First-principles data

Compound, Symmetry, Case, Theory, Result, measured
Li6NbPS8, Pm, -, DFT-r2SCAN, ρ_calc 2.11 g/cm3; decomposition energy (negative if stable) 11 meV/atom; cohesive energy (E_coh) 3.89 eV per atom, -
Fe6InAlH2, Fm-3m, -, DFT-r2SCAN, ρ_calc 7.33 g/cm3; cohesive energy (E_coh) 3.87 eV per atom; electronic DOS g(EF) 0.357 per eV per atom, -
lithium hexafluorobismuthate, P42/m, -, DFT-r2SCAN, ρ_calc 4.21 g/cm3; decomposition energy (negative if stable) 44 meV/atom; cohesive energy (E_coh) 3.45 eV per atom, -
MnSO4, Cmcm, -, DFT-PBE, theoretical minimum direct energy gap 2.47 eV, -
NaTl2ScF6, Fm-3m, -, DD-r2SCANH with spin-orbit coupling, theoretical energy band gap 7.17 eV, -
Cs2LuInBr6, P21/c, -, r2SCAN+rVV10, formation enthalpy -1.83 eV per atom, -
Pt2CuB2, P63/mmc, -, DFT-r2SCAN, ρ_calc 13.65 g/cm3; cohesive energy (E_coh) 5.56 eV per atom; electronic DOS g(EF) 0.22 per eV per atom, -
defect chalcopyrite CdGa2Se4, I-4, -, r2SCAN+rVV10, volume per atom 25.5 Å3/atom, volume = 25.28 Å³/atom (diffraction)
VReCl6, R3, transition: Néel, "r2SCAN linear response, Monte Carlo", Néel temperature from linear-response theory 219 K, -
Rb3AuS2, R-3c, -, r2SCAN+rVV10, formation enthalpy -1.09 eV per atom, -
CsCuThSe3, Cmcm, -, DFT-r2SCAN, formation enthalpy -1.57 eV per atom, -
Eu2Si, Pnma, -, DFT-r2SCAN, ρ_calc 6.30 g/cm3; decomposition energy (negative if stable) -7 meV/atom; cohesive energy (E_coh) 3.54 eV per atom; electronic DOS g(EF) 0.26 per eV per atom, -